Task: estimate the PET-OMat-S (machine-learned potential) result for cubic strontium titanium oxide.
Answer: volume per atom 12.3 Å³/atom
Experiment gives it a volume of 11.91 Å³/atom (diffraction).

Q: What does PET-OMAD-S (machine-learned potential) give for cubic zirconium oxide (under an applied pressure of 12 GPa)?
A: The frequency of the lowest Γ-point optical mode (negative values denote imaginary frequencies) is 286.2 cm^-1.

Q: What does DFT (PBE) give for tetragonal ZnLiAl in No. 99?
A: The volume per atom is 17.2 Å³/atom.

Q: What does r2SCAN meta-GGA give for hexagonal CrSi2 (chromium disilicide) in No. 181 (-1.2% [0001] uniaxial strain) (remark: without LO-TO splitting)?
A: The highest-frequency Γ mode without LO–TO splitting is 502 cm^-1.
Experimentally, unstrained CrSi2 (P6422) has a highest zone-centre phonon of 456 cm⁻¹ (single crystal, 295 K, circularly polarised Raman).

Task: estimate the DFT (PBE) result for Ti2NbMoSi4 in Pmm2.
Answer: formation energy -0.40 eV/atom

Q: What does DFT (PBE) give for orthorhombic Pb2Si in No. 44 (ε = +1.5% along [100], all other strain components zero)?
A: The electronic DOS in a window of about ±0.2 eV centered on the Fermi energy is 0.225 states/eV per atom, the energy difference ΔE with respect to the unstrained lattice is 1.118 meV per atom and the stress along the uniaxial loading direction (positive for tension) is 0.678 GPa.

Q: What does DFT (PBEsol) give for tetragonal HfCoNiSi2 in No. 119 ((110) in-plane biaxial strain of +3.6%)?
A: The total magnetic moment per atom is 0.07 Bohr magnetons per atom.

Q: What does SevenNet-0+D3(BJ) (machine-learned potential) give for monoclinic ordered Hf0.5Ti0.5S2 in No. 10?
A: The formation energy is -1.53 eV/atom.